Computed values

Crystal; Symmetry; Case; Functional; Remark; Result; experimental value
ordered Hf0.75Ti0.25C; P4/mmm, no. 123; -; PBEsol; -; computed E_gap 0.00 eV; -
ScY2AlO6; R3, no. 146; -; WC; -; computed E_gap 4.57 eV; -
eta2-AlCu; -; +1.6% biaxial strain in the (100) plane; EAM (force field); -; volume per atom 13.6 Å^3/atom; unstrained AlCu (C2/m): volume 14.03 Å³/atom (diffraction)
Rh2NiCu; Cm, no. 8; -; PET-OMat-S (machine-learned potential); -; "Hill shear modulus 71.78 GPa; isotropic Young's modulus in the Voigt–Reuss–Hill (VRH) scheme 191.5 GPa; VRH Poisson's ratio 0.334; polycrystalline longitudinal elastic wave velocity v_l 5.210 km s⁻¹; S-wave velocity of the polycrystalline material 2.601 km s⁻¹; elastic Debye temperature θ_D 371.1 K"; -
Cs4RhPtF12; P-3m1, no. 164; -; PBE; -; "Hill shear modulus 6.28 GPa; isotropic Young's modulus in the Voigt–Reuss–Hill (VRH) scheme 16.59 GPa; stiffness matrix element C11 34.03 GPa; stiffness matrix element C12 14.34 GPa; stiffness matrix element C13 8.31 GPa; stiffness matrix element C33 17.96 GPa"; -
Y3Al2InN6; P31m; -; PET-OMat-S (machine-learned potential); -; lowest zone-center optical phonon frequency (negative if imaginary) 115.5 cm^-1; -
w-BN; P63mc; -; PBEsol; -; "length of lattice vector a 2.541 Å; c-axis lattice parameter 4.203 Å; crystallographic density D_x 3.507 g/cm^3; average nearest-neighbour interatomic distance 1.559 Å; distance from boron to the closest atom in its first coordination shell 1.559 Å; longest B–X distance (X = first-shell neighbor) 1.574 Å"; a = 2.55, c = 4.213 Å (w-BN, 298 K, X-ray structural analysis), density 3.48 g/cm³ (wurtzite, 300 K)
FeS; P4/nmm, no. 129; +0.8% biaxial strain in the (001) plane; LDA; -; "density of electronic states g(E) within roughly 0.2 eV on either side of the Fermi level 0.544 states/eV per atom; ⟨v_F⟩ 2.968 10⁵ m/s; E_strained − E_unstrained 1.322 meV atom⁻¹; mean in-plane normal stress in the tension-positive convention 1.802 GPa"; -
KYCrO3; Imm2, no. 44; -; MACE-MPA-0 (machine-learned potential); not the ground state; volume per atom 14.5 Å^3/atom; -
MnAgP; P-62m, no. 189; -; MACE-MPA-0 (machine-learned potential); not the ground state; volume per atom 16.4 Å^3/atom; -
PbCdSe2; P-6m2, no. 187; -; PBE; doubtful: it includes the strain energy of another functional's geometry; formation energy from the elements -0.36 eV per atom; -
HfSnO4; Cmmm; +2.4% uniaxial strain along [001]; PET-MAD-S 1.6+D3(BJ) (machine-learned potential); -; volume per atom 12.3 Å^3/atom; -